Compound, Space group, Case, Functional, Result, experiment
15R-silicon carbide, -, +0.8% biaxial strain in the (11-20) plane, vdW-DF-C09, average volume per atom 10.7 Å³/atom, unstrained SiC (P3m1): volume = 10.34 Å³/atom (diffraction)
CuAu-ordered Ga0.5Al0.5As, P-4m2, -0.75% biaxial strain in the (100) plane, hybrid DFT (HSE06), theoretical electronic band gap 1.82 eV, -
ordered Sn0.5Ge0.5S0.5Te0.5, Pm, -, rev-vdW-DF2, "GH 15.78 GPa; E_VRH 40.83 GPa; Poisson's ratio (Voigt–Reuss–Hill average) 0.293; polycrystalline longitudinal sound velocity 3.281 km s⁻¹; speed of sound (shear waves, polycrystal) 1.774 km s⁻¹; θD^el 191.7 K", -
TiMoSSe3, P3m1, +1.6% biaxial strain in the (0001) plane, HSE06+D3(BJ), theoretical electronic band gap 0.00 eV, -
NbW4, I4/mmm, -, hybrid DFT (HSE06), theoretical electronic band gap 0.00 eV, -
RbScGeCl6, P312, -, BLYP, GH 5.42 GPa; E_VRH 14.31 GPa; single-crystal elastic constant C11 28.39 GPa; single-crystal elastic constant C12 16.85 GPa; single-crystal elastic constant C13 7.96 GPa, -
AuCu4Ag, F-43m, on the lattice of AuCu4In, DFT (r2SCAN), "near-Fermi-level density of states (DOS, window half-width ≈ 0.2 eV) 0.313 states/eV per atom", -
Co2HfSi2, I4/mmm, +2% biaxial strain in the (110) plane, hybrid DFT (HSE06), lowest zone-centre optic mode frequency (negative when imaginary) 123.4 cm⁻¹, -